First-principles data

With DFT (PBEsol), we obtain for V2GaC (P63/mmc) (uniaxial [11-20] strain of +1.2%) a volume of 11.7 Å3/atom. Calculations on CaYAgS3 (C2/m) with r2SCAN+D3(BJ)-ATM yield a volume of 21.8 Å3/atom. Calculations on ZnO (F-43m) (uniaxial [001] strain of +1.5%) with PET-OMat-S (machine-learned potential) yield a volume of 12.4 Å3/atom. In the lab, unstrained ZnO (P63mc) shows a volume of 11.80 Å³/atom (diffraction). Calculations on Mg3V2O8 (Cmce) (uniaxial [001] strain of +1.2%) with DFT (PBEsol) yield a volume of 11.1 Å3/atom. Calculations on Sn4ZnTe5 (I4) with DFT (PBEsol) yield a volume of 29.5 Å3/atom. Calculations on La4CuIn3 (Pmm2) (uniaxial [010] strain of -0.5%) with PET-OMat-S (machine-learned potential) yield a volume of 31.0 Å3/atom. With rVV10, we obtain for Li2CdSnTe4 (I-4) a volume of 33.8 Å3/atom. Calculations on HfTiMoAu (P4mm) with r2SCAN+rVV10 yield a volume of 17.3 Å3/atom. Calculations on CsSiS3 (P-1) (uniaxial [100] strain of +0.75%) with DFT (PBEsol) yield a volume of 27.5 Å3/atom. With DFT (r2SCAN), we obtain for Sr3SSe2 (P-3m1) a volume of 29.7 Å3/atom. With vdW-DF-cx, we obtain for LaTaO4 (I41/amd) a volume of 16.5 Å3/atom. Measurements on LaTaO4 (Cmc21) find a volume of 13.63 Å³/atom (diffraction). Calculations on KBr3 (R-3m) with rSCAN yield a volume of 46.8 Å3/atom. Calculations on Ta3NbNi2 (Fmm2) with r2SCAN+rVV10 yield a volume of 15.4 Å3/atom. Calculations on Sn (P-62m) with mBEEF yield a volume of 26.3 Å3/atom. In experiments on Sn (I41/amd), the volume is 27.06 Å³/atom (298 K, diffraction). Calculations on Cd5HgSe6 (P31m) with DFT (PBEsol) yield a volume of 28.3 Å3/atom. Calculations on MgAgAl4 (C2/m) with vdW-DF yield a volume of 18.5 Å3/atom.